According to PET-OMat-S (machine-learned potential), ordered Mg0.5Cd0.5Te (space group #160) has an atomic volume of 35.4 Å^3/atom.
According to PBE+U, Sr3IrMnO7 (space group #107) has an atomic volume of 13.3 Å^3/atom.
At the PET-OMat-S+D3(BJ) (machine-learned potential) level, Ta2O5 (space group #25) (-1.6% uniaxial strain along [010]) shows an atomic volume of 12.5 Å^3/atom. In the lab, unstrained Ta2O5 (Pmmm) shows a volume of 12.73 Å³/atom (diffraction).
At the LAK level, GaN shows an atomic volume of 11.8 Å^3/atom. Experiment gives it a volume of 11.52 Å³/atom (diffraction).
At the PBEsol level, zinc-blende GeC (space group F-43m) (-1% biaxial strain in the (001) plane) shows an atomic volume of 11.7 Å^3/atom.
According to PET-OMat-S (machine-learned potential), 4H-ZnS (space group #186) has an atomic volume of 20.2 Å^3/atom. Measurements on it find a volume of 19.81 Å³/atom (4-layer polytype, diffraction).
At the PBEsol level, La3In4Cl (space group I4/mcm) shows an atomic volume of 27.1 Å^3/atom.
According to PBE, BeHg2Cd2Te5 (space group #160) has an atomic volume of 33.9 Å^3/atom.
According to PET-OMAD-S+D3(BJ) (machine-learned potential), ordered Ge0.25Si0.75O2 (space group #47) (+0.8% biaxial strain in the (001) plane) has an atomic volume of 8.3 Å^3/atom.
According to PBEsol+D3, NaCsGeF6 (space group #216) has an atomic volume of 16.8 Å^3/atom.
According to PBEsol, ordered Cd0.5Hg0.5Se (space group #156) has an atomic volume of 28.6 Å^3/atom.
At the PBE level, TiNbRu4Al2 (space group #166) (+0.5% biaxial strain in the (0001) plane) shows an atomic volume of 14.5 Å^3/atom.
At the rigid-ion Morse (force field) level, cubic BaZrO3 (space group #221) (-1% uniaxial strain along [111]) shows an atomic volume of 14.7 Å^3/atom. In the lab, unstrained BaZrO3 (Pm-3m) shows a volume of 14.73 Å³/atom (diffraction).
At the PBE+D3(BJ) level, ordered InP0.5As0.5 (space group #160) (+2.4% biaxial strain in the (0001) plane) shows an atomic volume of 28.2 Å^3/atom.
According to PBE+D3(BJ), HfPtS4 (space group P2/m) (+1.5% biaxial strain in the (100) plane) has an atomic volume of 20.1 Å^3/atom.
According to r²SCAN, cubic K3Bi (space group Fm-3m) has an atomic volume of 39.9 Å^3/atom. Measurements on K3Bi (P63/mmc) find a volume of 45.17 Å³/atom (diffraction).
According to rigid-ion Morse (force field), cubic SrTiO3 (space group #221) (+0.5% biaxial strain in the (001) plane) has an atomic volume of 12.1 Å^3/atom. In the lab, unstrained SrTiO3 (Pm-3m) shows a volume of 11.91 Å³/atom (diffraction).
According to PBEsol, Ca2Cr2O5 (space group #55) (remark: not the ground state) has an atomic volume of 11.4 Å^3/atom.
At the r²SCAN level, ordered PtPdGe0.5Si0.5 (space group #8) (+2.4% uniaxial strain along [010]) shows an atomic volume of 16.0 Å^3/atom.
At the SevenNet-l3i5 (machine-learned potential) level, Os2P2NCl (space group #7) (-1.5% uniaxial strain along [010]) shows an atomic volume of 14.5 Å^3/atom.
According to PBEsol, Sr2HfSnO6 (space group #123) (at 5 GPa) has an atomic volume of 13.2 Å^3/atom.
According to PBE+D3, SrIBr (space group #129) has an atomic volume of 38.5 Å^3/atom.
At the PBE level, Nb3TiSe8 (space group #12) shows an atomic volume of 22.4 Å^3/atom.
According to PBE, NbTiSiGe (space group #47) (at 10 GPa) has an atomic volume of 15.0 Å^3/atom.
According to SevenNet-0 (machine-learned potential), NaFe4BiO8 (space group R3m) (remark: not the ground state) has an atomic volume of 12.5 Å^3/atom.
At the r²SCAN level, Na2LiScF6 (space group #225) shows an atomic volume of 12.4 Å^3/atom.
According to PBEsol, Pb2TiSiO6 (space group #225) has an atomic volume of 11.0 Å^3/atom.
According to Vashishta (force field), coesite (SiO2) (-3% biaxial strain in the (001) plane) has an atomic volume of 11.3 Å^3/atom. Experiment gives unstrained SiO2 (C2/c) a volume of 11.38 Å³/atom (diffraction).
At the MACE-MPA-0 (machine-learned potential) level, Pd3HgC (space group #221) shows an atomic volume of 14.5 Å^3/atom.
At the PBE level, spinel CdIn2O4 (+1% uniaxial strain along [110]) shows an atomic volume of 14.6 Å^3/atom. As measured, unstrained CdIn2O4 (Fd-3m) has a volume of 13.75 Å³/atom (diffraction).
At the r²SCAN level, cubic BaMoO3 shows an atomic volume of 13.2 Å^3/atom.
At the PBE level, BiP (space group #187) shows an atomic volume of 25.6 Å^3/atom.